Calculated properties

HSE06+D3 gives RbCuZrSe3 [Cmcm, orthorhombic] a unit-cell edge length a of 3.837 angstrom, a lattice constant b of 14.706 angstrom and a c lattice constant of 10.059 angstrom. Experiment gives it a = 3.895 Å (single crystal, 293 K, single-crystal X-ray diffraction, on the paper's own axes).
vdW-DF2 predicts that GdPdBi [F-43m, cubic] has a single-crystal elastic constant C33 of 89.4 GPa, a single-crystal elastic constant C44 of 25.9 GPa and a single-crystal elastic constant C66 of 25.9 GPa.
LAK gives pyrite-type ZnS2 a calculated smallest direct band-gap energy E_g,dir of 2.52 eV.
BEEF-vdW predicts that skutterudite IrAs3 has a V/N of 20.1 Å^3/atom. Experimentally, it has a volume of 18.97 Å³/atom (diffraction).
optB86b-vdW gives rhombohedral CrBr3 (remark: without LO-TO splitting) a maximum zone-center phonon frequency (no LO-TO splitting) of 293 cm-1. In the lab, CrBr3 (R-3) shows a highest zone-centre phonon of 278 cm⁻¹ (rhombohedral BiI3 type, single crystal, Raman spectroscopy).
PBE0 gives CuHg(SeO3)2 [P2_1/c, monoclinic] a ΔE_f of -0.70 eV atom⁻¹.
LAK gives PbCrO4 [P2_1/c, monoclinic] a V/N of 15.2 Å^3/atom. Experimentally, PbCrO4 (P21/c) has a volume of 14.67 Å³/atom (diffraction).
revPBE gives Ca4GdO(BO3)3 [Cm, monoclinic] an ε_∞ of 3.19.
optB88-vdW gives YbTe [Fm-3m] (remark: without LO-TO splitting) a maximum zone-center phonon frequency (no LO-TO splitting) of 115 cm-1. When it is measured, the zone-centre TO phonon is 98 cm⁻¹ (IR).
r2SCAN+D4 predicts that CsBiGeS4 [P2_1/c, monoclinic] has a calculated smallest direct band-gap energy E_g,dir of 2.31 eV.
PET-OMat, harmonic, on a structure that the potential relaxed and DFT didn't predicts that zincochromite (ZnCr2O4) (remark: without LO-TO splitting) has a maximum zone-center phonon frequency (no LO-TO splitting) of 647 cm-1. Measurements on ZnCr2O4 (Fd-3m) find a highest zone-centre phonon of 684 cm⁻¹ (cubic normal spinel, powder, 300 K, Raman).
DD-RSH-CAM with spin-orbit coupling gives Tl3VS4 [I-43m, cubic] (geometry optimized at the r²SCAN+rVV10 level) a calculated smallest direct band-gap energy E_g,dir of 2.97 eV. Experiment gives Tl3VS4 (I-43m) a band gap of 1.8 eV.
B3LYP gives xenotime YPO4 [I41/amd] (on the r2SCAN structure) a calculated smallest direct band-gap energy E_g,dir of 8.33 eV. Experimentally, YPO4 (I41/amd) has an optical gap of 8.55 eV (powder, 7 K, exciton peak in VUV luminescence excitation spectrum).
HSE06 with spin-orbit coupling gives rock salt NaBr [Fm-3m, cubic] (geometry optimized at the r²SCAN+rVV10 level) a calculated bandgap energy of 5.31 eV. When it is measured, the optical gap is 6.7 eV (lowest absorption peak).
MS2 gives Ba2SmInSe5 [Cmc2_1, orthorhombic] a unit-cell edge length a of 4.306 angstrom, a lattice constant b of 19.029 angstrom and a c lattice constant of 13.341 angstrom. When it is measured, a = 4.287, b = 18.805, c = 13.25 Å (153 K, diffraction, on the paper's own axes).
r2SCAN+D4 gives Ba2YGaTe5 [Cmc2_1, orthorhombic] a calculated smallest direct band-gap energy E_g,dir of 0.75 eV. As measured, it has a band gap of 1.08 eV (powder, diffuse reflectance).
r2SCAN0 predicts that In4Te3 [Pnnm] has a V/N of 33.1 Å^3/atom. In experiments on In4Te3 (Pnnm), the volume is 31.62 Å³/atom (diffraction).
r2SCAN gives beryl (Be3Al2Si6O18) an E_coh of 6.44 eV atom⁻¹.
revPBE+D3 gives chalcopyrite CuAlS2 a single-crystal elastic constant C33 of 122 GPa, a single-crystal elastic constant C44 of 47.1 GPa and a single-crystal elastic constant C66 of 47.0 GPa.
PBE+D3 predicts that CeCoIn5 [P4/mmm, tetragonal] has a ΔE_f of -0.27 eV atom⁻¹.
r2SCAN, corrected for spin-orbit coupling predicts that Sr2YTaO6 [P2_1/c, monoclinic] has a ΔE_f of -3.47 eV atom⁻¹.
optB86b-vdW gives RbBO2 [R-3c, rhombohedral] a ΔE_f of -2.40 eV atom⁻¹. Measurements on it find a formation enthalpy of -971 kJ/mol (298 K).
rev-vdW-DF2 predicts that chalcopyrite CuFeS2 (remark: without LO-TO splitting) has a maximum zone-center phonon frequency (no LO-TO splitting) of 370 cm-1.
r2SCAN0 gives NaInO2 [R-3m] a ΔE_f of -1.88 eV atom⁻¹.
PBE0 gives CdI2-type TiTe2 a unit-cell edge length a of 3.783 angstrom and a c lattice constant of 7.061 angstrom. In the lab, TiTe2 (P-3m1) shows a = 3.782, c = 6.552 Å (hexagonal).
BLYP predicts that BaCuB2O5 [C2, monoclinic] has a ΔE_f of -2.34 eV atom⁻¹.
vdW-DF2 predicts that Zn2SiO4 [R-3] has a ΔE_f of -2.23 eV atom⁻¹. As measured, it has a formation enthalpy of -1584 kJ/mol (willemite, 298 K).
B3LYP predicts that BiCuOSe [P4/nmm, tetragonal] has a calculated bandgap energy of 1.33 eV. In experiments on BiCuOSe (P4/nmm), the band gap is 0.82 eV (ZrSiCuAs type).
r2SCAN+rVV10 predicts that spinel Co3O4 (remark: in its own antiferromagnetic order) has a magnetization M of 0.00 Bohr magnetons per atom.
revTPSS predicts that bismuthinite (Bi2S3) has a ΔE_f of -0.41 eV atom⁻¹. In experiments on it, the formation enthalpy is -143.1 kJ/mol, or -0.2966 eV/atom (298 K, tabulated standard enthalpy of formation).
MS2 predicts that erlichmanite (OsS2) has a calculated bandgap energy of 0.32 eV. Experiment gives it an optical gap of 2.0 eV (pyrite, polycrystal).
PET-OMat (a learned potential that was trained on PBE), at its own relaxed structure and not DFT's predicts that A15 Zr3Au has a ΔE_f of -0.36 eV atom⁻¹.